Simulation summary

Ca3O2Se (P-3m1) by PBEsol => θ$_{D}$^el 483.2 K
zinc blende indium monobismuthide by LDA => θ$_{D}$^el 145.9 K [measured: InBi (P4/nmm): Debye temperature = 139.8 K (calorimetric, low-temperature specific heat)]
SiGe (I212121) by PET-OMat-S (machine-learned potential) => θ$_{D}$^el 435.6 K
Cd$_{2}$ZnSeTe$_{2}$ (P3m1, No. 156) by revPBE+D3(BJ) => θ$_{D}$^el 155.8 K
NaSr$_{2}$AsI$_{2}$ (P$\bar{6}$m2, No. 187) by PBEsol => θ$_{D}$^el 167.1 K
CaPbF$_{4}$ (R$\bar{3}$m, No. 166) by WC => θ$_{D}$^el 292.3 K
YNi$_{3}$ (Pm$\bar{3}$m, No. 221) by PBEsol => θ$_{D}$^el 377.8 K
NaLi5Bi2 (P3m1) by PBEsol => θ$_{D}$^el 237.3 K
full-Heusler Co$_{2}$VSi by PBE => θ$_{D}$^el 531.9 K
Ga$_{2}$Al$_{2}$P$_{3}$Sb (Pm, No. 6) by MACE-MPA-0 (machine-learned potential) => θ$_{D}$^el 374.8 K
bct C (I4/mmm) by PBEsol => θ$_{D}$^el 2021 K [measured: C (diamond, Fd-3m): Debye temperature = 2230 K]
hexagonal cadmium(II) telluride by LDA => θ$_{D}$^el 166.2 K [measured: CdTe (sphalerite, F-43m): Debye temperature = 163 K (0 K)]
GaAlNP (Pmm2, No. 25) by PBE => θ$_{D}$^el 549.9 K
Heusler Co$_{2}$MnSi by PBEsol => θ$_{D}$^el 592.2 K [measured: Debye temperature = 520 K (calorimetric, low-temperature specific heat)]
Cd$_{3}$Zn$_{3}$TeS$_{2}$Se$_{3}$ (P31m, No. 157) by PBE => θ$_{D}$^el 220.0 K
aluminum(III) oxide (R3m, No. 160) by rigid-ion Morse (force field) => θ$_{D}$^el 800.5 K [measured: Al2O3 (phase not stated): Debye temperature = 920 K (approximate)]